First-principles data

Crystal & Symmetry & System & experiment & Theory & Remark & Result \\
\hline
(100)-oriented YSc2InN4 surface & I-4m2 & 11.6 Å thick layer & - & HSEsol & - & ionization energy 4.33 eV \\
(100)-oriented sodium iron arsenide surface & P4/nmm & 5.9 Å thick layer & NaFeAs (P4/nmm): work function 2.45 eV (on the (001) face, by laser photoemission, on a cleaved crystal) & PBE & doubtful & work function 3.19 eV \\
ordered Bi2S1.5Te1.5 & C2/m & nanosheet, N = 2 layers & - & HSE06 & - & electron affinity 4.89 eV \\
Zn2Hg2S3Se & Pmm2 & S_Se^× center, 32-atom supercell, referenced to the pure elements & - & PET-OMAD-S+D3(BJ) (machine-learned potential) & - & defect formation energy -0.40 eV \\
PbHgTe2 & R3m & sheet, 1 layer & - & optB86b-vdW & doubtful & electron affinity 4.87 eV \\
(11-20)-oriented InGaNSb surface & R3m & 7.8 Å thick layer & - & PBEsol & - & electron affinity 4.39 eV \\
anti-K2NiF4-type Ca4Bi2O & - & - & - & PBEsol & - & volume 25.8 Å³/atom \\
(11-20)-oriented ordered Cd0.5Hg0.5Te surface & R3m & 4.7 Å thick layer & - & PBE & - & computed smallest direct gap 1.578 eV \\
(010)-oriented silver(III) oxide surface & Fdd2 & 9.7 Å thick layer & - & PBE & - & surface energy 0.98 J/m2 \\
(0001)-oriented Zr3C2 surface & R-3c & 5.4 Å thick layer & - & PBEsol & - & density of states within about 0.4 eV of the Fermi level 0.975 states/eV per atom \\
Zr3WTiC5 & R3m & W_Zr^× center (site 2 of 3), supercell size: 30 atoms & - & PBE & doubtful: the cells may differ in a second way, such as a distortion that only some of them made, so their differences needn't come from the stated change & density of states within about 0.4 eV of the Fermi level 0.260 states/eV per atom \\
aluminum tribromide & C2/m & nanosheet, N = 3 layers & - & PBE+D4 & - & electron affinity 3.19 eV \\
(11-20)-oriented TaNb2P3 surface & P-6m2 & 5.0 Å thick layer & - & SevenNet-0 (machine-learned potential) & - & surface energy 1.77 J/m2 \\
ordered Ta0.5Nb0.5 & Pm-3m & - & - & PBE & - & density of states within about 0.4 eV of the Fermi level 1.324 states/eV per atom \\
SiC & C2/m & - & SiC (3C, F-43m): smallest direct gap 6.0 eV (298 K) & LDA & - & computed smallest direct gap 1.073 eV \\
Pd2PtSeS5 & - & nanosheet & - & PBE & - & computed band gap 1.31 eV \\
(100)-oriented TiTaSi2 surface & Immm & 7.1 Å thick layer & - & PBEsol & - & density of states within about 0.2 eV of the Fermi level 0.647 states/eV per atom \\
CuCdSn2O6 & R3 & - & - & revPBE & - & density of states within about 0.4 eV of the Fermi level 0.265 states/eV per atom; spin polarisation near the Fermi level -85.95 %; largest spin moment on one atom 0.642 μB \\
(110)-oriented potassium iodide surface & Pm-3m & 6.1 Å thick layer & KI (Fm-3m): surface energy 0.139 J/m² ((001) face, extrapolated to 0 K, cleavage or contact angle) & PBEsol+D3 & doubtful: it includes the strain energy of another functional's geometry & surface energy 0.25 J/m2 \\
M'-type yttrium tantalate & - & - & YTaO4 (C2/c): optical gap 5.0 eV (single crystal, absorption edge from Tauc plots of polarized transmittance) & PBE & - & computed smallest direct gap 4.387 eV \\
SrPbTiSnO6 & R3m & - & - & PBE & - & volume 13.2 Å³/atom \\
(010)-oriented Ge5Si surface & Imm2 & H-capped slab of thickness 12.0 Å & - & HSE06@PBE & - & electron affinity 3.34 eV \\
HfVO4 & Pmc21 & - & - & PBE & - & density of states within about 0.4 eV of the Fermi level 0.215 states/eV per atom; spin polarisation near the Fermi level 84.75 %; largest spin moment on one atom 1.024 μB \\
(001)-oriented TaW6 surface & C2/m & 14.0 Å thick layer & - & PBEsol & - & mean distance to the nearest neighbour 2.673 Å; distance between the film's outermost nuclei 12.65 Å; shortest distance between two atoms 2.589 Å \\